Computed values

## trigonal BiHfSbO6 (No. 149)
r²SCANh results
net moment: 0.00 μB/atom

## orthorhombic InAl2AsP2 (No. 36)
HSEsol results
net moment: 0.00 μB/atom

## cubic GdBe2 (No. 227)
r²SCAN+rVV10 results
energy of formation: 0.09 eV/atom

## rhombohedral Na2NbSbO6 (No. 146)
HSE results
calculated least direct gap: 4.52 eV

## monoclinic V5C3H2 (No. 12)
r²SCAN results
density: 5.69 g/cm³
cohesive energy: 5.62 eV/atom
states at Fermi level: 0.61 per eV per atom

## monoclinic Li2CoInO4 (No. 13)
r²SCAN+U results
volume: 9.4 Å³/atom

## Ca8GeC (Fm-3m)
GGA-PBE results
volume: 34.3 Å³/atom

## orthorhombic Na2BN2 (No. 71)
r²SCAN results
net moment: 0.00 μB/atom

## SiOS (R-3)
HSE results
calculated band gap: 5.26 eV

## orthorhombic YBiSe3 (No. 62)
GGA-PBE results
density: 6.57 g/cm³
energy above competing phases: 41 meV/atom
cohesive energy: 4.03 eV/atom

## monoclinic Mn6Pt9Ga4 (No. 12)
r²SCAN results
net moment: 0.00 μB/atom

## tetragonal CoNbO4 (No. 113)
r²SCAN+U results
volume: 10.2 Å³/atom
measured: CoNbO4 (C2/m): volume 11.76 Å³/atom (diffraction)